First-principles data

* zincblende zinc(II) sulfide (space group F-43m, cubic), ε_biax = -2.4% in the (001) plane: GGA-PBE (remark: without LO-TO splitting) highest zone-center phonon frequency 278 cm⁻¹ [experiment: unstrained ZnS (F-43m): highest zone-centre phonon = 278 cm⁻¹ (at 16 K, by Raman scattering)]
* NbWS2Se2, 2D slab, isotropic in-plane strain of +3%: GGA-PBE density of states within about 0.2 eV of the Fermi level 0.466 states/eV per atom, energy relative to the unstrained cell 22.58 meV/atom, mean in-plane stress, positive in tension 3.770 N/m
* K2ZrMoO6 (space group P4/mmm): SCAN calculated band gap 0.00 eV
* Y5LuTa2O14 (space group C2/m, monoclinic): HSE06@PBE calculated smallest direct gap 5.300 eV
* CaGe2O5 (space group P-1), +1.5% uniaxial strain along [010]: GGA-PBE calculated band gap 2.38 eV
* Zn6S3Te2Se (space group P31m): revPBE+D3 hole mass (harmonic mean over directions) 0.328 m_e
* 2H delafossite copper indium oxide: r2SCAN+D4 bulk modulus 143 GPa
* L10 AuCu (space group P4/mmm): PET-OMat-S (machine-learned potential) formation energy -0.07 eV per atom [experiment: formation enthalpy = -18 kJ/mol (at 320 K, by liquid tin solution calorimetry)]
* TlSe-type thallium indium telluride, with the lattice vectors of TlInSe2: GGA-PBEsol density of states within about 0.2 eV of the Fermi level 0.060 states/eV per atom
* Al2TeSe (space group Cm, monoclinic): PBE+D3(BJ) hole mass (harmonic mean over directions) 0.395 m_e
* Rh6AgNi (space group P-6m2): revTPSS (remark: doubtful: it includes the strain energy of another functional's geometry) formation energy 0.21 eV per atom
* Pt2AlCu9 (space group P4/mmm, tetragonal): PW91 formation energy -0.16 eV per atom
* ScGa2AlO6 (space group Cm, monoclinic), at 3 GPa: RPBE volume 10.7 Å³ per atom
* Ge2Si (space group C2/m, monoclinic), ε_biax = -0.5% in the (001) plane: Tersoff (force field) volume 21.6 Å³ per atom
* FePtPdNi (space group Pmmm, orthorhombic), ε_biax = -0.75% in the (010) plane: PET-OMat-S (machine-learned potential) energy relative to the unstrained cell 1.104 meV/atom, mean in-plane stress, positive in tension -1.730 GPa
* MgCrO4 (magnesium chromate(VI)) (space group Cmcm, orthorhombic), +1% strain applied along the [001] axis: GGA-PBEsol longest distance from Mg to its first shell of neighbours 2.107 Å, mean transverse strain -0.172 %
* GaB2Al3As6 (space group P31m, trigonal): revTPSS volume 19.6 Å³ per atom
* C (carbon) (space group Fd-3m, cubic): GGA-PBE calculated band gap 4.12 eV [experiment: band gap = 5.4 eV (diamond, 300 K)]
* Mg2SSe (space group R-3m, rhombohedral): PET-MAD-S 1.6 (machine-learned potential) volume 19.1 Å³ per atom
* Co3Pd (space group P-6m2): EAM (force field) elastic constant C44 52.88 GPa, Poisson's ratio (Hill average) 0.355, longitudinal speed of sound in a polycrystal 5.132 km/s, transverse speed of sound in a polycrystal 2.431 km/s, elastic Debye temperature 353.6 K
* HfZr3O8 (space group P-4m2, tetragonal), +2.4% strain applied along the [110] axis: r²SCAN mean transverse strain -0.436 %
* Ca3BAsO3 (space group P63/mmc, hexagonal): GGA-PBE density 3.058 g/cm³, mean distance to the nearest neighbour 1.979 Å, lattice constant a 5.114 Å, lattice constant c 12.18 Å, mean distance from the Ca site to its first shell of neighbours 2.459 Å
* As2Sr2CaCu2O8 (space group I4/mmm, tetragonal): PBE+D3(BJ) lowest optical phonon at the zone centre (negative if imaginary) -330.2 cm⁻¹
* SrCd2Sb2 (space group P-3m1, trigonal): GGA-PBE lowest optical phonon at the zone centre (negative if imaginary) 42.17 cm⁻¹